{"formula": "La2Rh5B4", "sg": "Fmmm, orthorhombic", "experiment": "volume = 14.17 Å³/atom (diffraction)", "xc": "the RPA on the volume (on r2SCAN's orbitals)", "volume by the RPA [Å³ per atom]": 14.17}
{"formula": "AgHg2AlTe4", "sg": "I-42m", "xc": "the RPA on the volume (on r2SCAN's orbitals)", "volume by the RPA [Å³ per atom]": 32.57}
{"formula": "sodium orthoplumbate (Na4PbO4)", "sg": "P-1, triclinic", "xc": "the RPA on the volume (on PBEsol's orbitals)", "volume by the RPA [Å³ per atom]": 15.66}
{"formula": "Sr3Ga(BO3)3", "sg": "R-3, rhombohedral", "xc": "the RPA on the volume (on r2SCAN's orbitals)", "volume by the RPA [Å³ per atom]": 11.51}